compound; symmetry; system; method; computed band-gap energy [eV]; experiment
Al2PSb; Cm; -; r²SCAN+SOC; 1.06; -
ScGe2; Cmcm; +1.2% strain applied along the [001] axis; GGA-PBEsol; 0.00; unstrained ScGe2 (Cmcm): band gap = 0 eV (a metal, no gap)
Sr2LaTaO6; R-3; using the Ca2LaTaO6 cell parameters; r²SCAN; 4.45; -
TiAgCu; I4mm; -; AM05; 0.00; -
tungstenite (WS2); P63/mmc; +1.5% strain applied along the [11-20] axis; r²SCAN+D3(BJ); 1.10; unstrained WS2 (2H, P63/mmc): band gap = 1.4 eV (bulk, indirect)
CdZrGeO5; C2/c; -; HSE06; 4.45; -
zinc-blende MgSe; F-43m; +3.6% shear strain between [001] and [110]; SCAN0; 4.53; unstrained MgSe (zinc blende, F-43m): band gap = 4.05 eV (300 K)
HfTi3Zn2; P-3m1; -; HSE06; 0.00; -
MgSi4; I4/m; -; BLYP; 0.00; -
CdSnS2; C2/m; -; LDA; 0.00; -
BaSrPdGa; R3m; P = 2 GPa; HSE03; 0.00; -
CaGa2Se4; P-42m; -; r²SCAN+D3(BJ); 1.43; -
BaMgPO4F; C2/c; -; HSE06; 6.96; -
MgY4Ga3; P4/mmm; -; r²SCAN; 0.00; -
K3AlP2; Ibam; -; HSE06; 1.58; -
1T-SiTe2; -; +1% strain applied along the [11-20] axis; HISS+SOC; 0.00; -
AgBiF4; P4/mmm; -; TPSSh; 3.06; -
Ag2In; Cmcm; biaxially strained by +1.5% in the (001) plane; HISS; 0.00; -
Sr2OIBr; Ima2; biaxially strained by +1.5% in the (100) plane; GGA-PBEsol; 3.32; -
Sn2O3; R-3; -; HSE06; 3.27; -
Al2ScZn; F-43m; on the lattice of Mg2ScZn; WC; 0.00; -
In3GaP3As; Pm; -2.25% biaxial strain in the (001) plane; r²SCAN50; 3.56; -
SnSiS2Te2; P21; -; BEEF-vdW; 1.35; -
rhombohedral Ni3S2; -; -; HSE06; 0.00; band gap = 0 eV (a metal, no gap)